First-principles data

Task: estimate the r2SCAN result for MgGaRhO4 (Imma).
Answer: ion-clamped dielectric constant 4.91, lattice contribution to the static dielectric constant 4.42, optical refractive index 2.22, Δn 0.102, below-gap reflectance 0.143 and optical polarizability 9.87 Å³ per formula unit

Task: estimate the HSE06 result for Ba3Rh2RuO9 (R3m).
Answer: ion-clamped dielectric constant 8.68, optical refractive index 2.95, Δn 1.551, below-gap reflectance 0.243 and optical polarizability 35.7 Å³ per formula unit

Q: What does r²SCAN+U and HSE06 give for cubic Rb2KCrF6 (remark: has imaginary modes)?
A: The ion-clamped dielectric constant is 2.08, the optical refractive index is 1.44, the Δn is 0.000, the below-gap reflectance is 0.033, the optical polarizability is 10.8 Å³ per formula unit and the highest polar longitudinal optical phonon frequency is 596 1/cm.

Task: estimate the r²SCAN and r²SCAN+rVV10 result for MgCdTeSe (R3m).
Answer: ion-clamped dielectric constant 5.75, lattice contribution to the static dielectric constant 2.76, optical refractive index 2.40, Δn 0.035, below-gap reflectance 0.169 and optical polarizability 17.8 Å³ per formula unit

Task: estimate the r2SCAN result for SrAg2O4 (I41/a).
Answer: ion-clamped dielectric constant 7.00, lattice contribution to the static dielectric constant 3.72, optical refractive index 2.65, Δn 0.563, below-gap reflectance 0.204 and optical polarizability 15.3 Å³ per formula unit

Task: estimate the HSE06 result for SrMn2F6 (C2/m).
Answer: ion-clamped dielectric constant 2.06, optical refractive index 1.44, Δn 0.018, below-gap reflectance 0.032 and optical polarizability 8.90 Å³ per formula unit

Task: estimate the HSE06 result for K2CdAu4S4 (Ibam).
Answer: ion-clamped dielectric constant 5.03, optical refractive index 2.24, Δn 0.261, below-gap reflectance 0.147 and optical polarizability 37.7 Å³ per formula unit

Task: estimate the HSE06 result for MnSO3 (R-3).
Answer: ion-clamped dielectric constant 3.08, optical refractive index 1.76, Δn 0.007, below-gap reflectance 0.075 and optical polarizability 6.33 Å³ per formula unit

Task: estimate the HSE06 result for double perovskite NaGdMgWO6.
Answer: ion-clamped dielectric constant 3.82, optical refractive index 1.96, Δn 0.060, below-gap reflectance 0.104 and optical polarizability 13.4 Å³ per formula unit

Q: What does HSE06 give for Ba3Ho4O9 (R32)?
A: The ion-clamped dielectric constant is 3.70, the optical refractive index is 1.92, the Δn is 0.024, the below-gap reflectance is 0.100 and the optical polarizability is 30.4 Å³ per formula unit.

Q: What does HSE06 give for La6TeO12 (R-3)?
A: The ion-clamped dielectric constant is 3.83, the optical refractive index is 1.96, the Δn is 0.017, the below-gap reflectance is 0.105 and the optical polarizability is 35.6 Å³ per formula unit.

Q: What does r²SCAN+rVV10 and PBEsol+U give for MnInAlTe4 (I-4)?
A: The ion-clamped dielectric constant is 8.44, the lattice contribution to the static dielectric constant is 2.52, the optical refractive index is 2.91, the Δn is 0.033, the below-gap reflectance is 0.238 and the optical polarizability is 39.5 Å³ per formula unit.

Q: What does HSE06 give for Gd2ReO5 (P4/n)?
A: The ion-clamped dielectric constant is 4.79, the optical refractive index is 2.19, the Δn is 0.029, the below-gap reflectance is 0.139 and the optical polarizability is 14.0 Å³ per formula unit.

In experiments on Ga2O3 (R-3c), the electronic permittivity is 3.69 (α, corundum). In experiments on Ga2O3 (R-3c), the refractive index is 2.01 (film, 269 nm, at 633 nm, spectroscopic ellipsometry).
Q: What does r2SCAN give for α-Ga2O3 (R-3c)?
A: The ion-clamped dielectric constant is 4.01, the lattice contribution to the static dielectric constant is 10.1, the optical refractive index is 2.00, the Δn is 0.029, the below-gap reflectance is 0.111 and the optical polarizability is 5.76 Å³ per formula unit.

Q: What does r2SCAN give for Cs2MgFe(CN)6 (Fm-3m)?
A: The ion-clamped dielectric constant is 2.85, the lattice contribution to the static dielectric constant is 5.46, the optical refractive index is 1.69, the Δn is 0.000, the below-gap reflectance is 0.066 and the optical polarizability is 25.5 Å³ per formula unit.

Task: estimate the r2SCAN result for HfOS (P213).
Answer: ion-clamped dielectric constant 6.52, lattice contribution to the static dielectric constant 8.84, optical refractive index 2.55, Δn 0.000, below-gap reflectance 0.191 and optical polarizability 7.09 Å³ per formula unit